Calculated properties

compound  symmetry  case  theory  remark  result  lab value
VGeO4  I41md  (110) surface, 8.9 Å film  DFT-HSE06  -  net magnetic moment μ 0.17 μB/atom  -
MnPSr  P4/nmm, no. 129  -  DFT-HSE06  -  near-Fermi-level density of states (DOS, window half-width ≈ 0.4 eV) 0.357 states/eV per atom; spin polarization near the Fermi level -30.38 %; maximum spin magnetic moment on a single atom 2.333 μB  -
FeNb<sub>2</sub>Ta<sub>3</sub> (1 0 0)  Cmmm, no. 65  9.0 Å thick film  DFT-HSE06  doubtful  workfunction 4.62 eV  -
NPtScTi<sub>2</sub>  I4/mcm, no. 140  neutral vacant Pt site, 30 atoms per supercell  DFT-PBEsol  -  near-Fermi-level density of states (DOS, window half-width ≈ 0.4 eV) 0.656 states/eV per atom  -
InSe<sub>3</sub>Y<sub>4</sub>  I4/mmm, no. 139  -  DFT-PBEsol  -  elastic stiffness coefficient c<sub>33</sub> 185.9 GPa; elastic stiffness coefficient c<sub>44</sub> 25.14 GPa; Hill-averaged Poisson ratio 0.265; longitudinal acoustic velocity (polycrystalline average) 4.649 km s⁻¹; S-wave velocity of the polycrystalline material 2.630 km s⁻¹; Debye temperature from elastic constants 299.8 K  -
F<sub>3</sub>Pb (0 0 1)  Fm-3m, no. 225  4.5 Å thick film  DFT-HSE06  -  ionization potential 9.25 eV  -
C<sub>5</sub>CrMo<sub>3</sub>W  Amm2, no. 38  Cu at the Cr position, 1 in every 5 substituted  DFT-r2SCAN  -  near-Fermi-level density of states (DOS, window half-width ≈ 0.4 eV) 0.271 states/eV per atom  -
Cd<sub>4</sub>PbTe<sub>5</sub> (1 0 0)  Imm2, no. 44  6.9 Å thick film  HSE12  doubtful: it includes the strain energy of another functional's geometry  specific surface energy 0.22 J m-2  -
AuGaPd<sub>2</sub>Sc<sub>4</sub>  R-3m, no. 166  -  DFT-PBEsol  -  elastic stiffness coefficient c<sub>33</sub> 173.5 GPa; elastic stiffness coefficient c<sub>44</sub> 36.11 GPa; Hill-averaged Poisson ratio 0.345; longitudinal acoustic velocity (polycrystalline average) 4.645 km s⁻¹; S-wave velocity of the polycrystalline material 2.261 km s⁻¹; Debye temperature from elastic constants 288.2 K  -
MgPdZnZr (1 1 0)  F-43m, no. 216  9.2 Å thick film  r2SCAN+SOC  -  workfunction 3.93 eV  -
AsRhS (0 0 1)  P2<sub>1</sub>3, no. 198  5.8 Å thick film  r2SCAN+D3(BJ)  -  electron affinity χ 4.68 eV  -
UNI  P4/nmm  -  rVV10  -  V/N 24.5 Å³ per atom  volume 24.43 Å³/atom (diffraction)